Benchmark for VH2P3O10 (P21/c)

Volume: expt.: 11.56 Å³/atom (diffraction) | calculated: r2SCAN+U 11.68 Å³/atom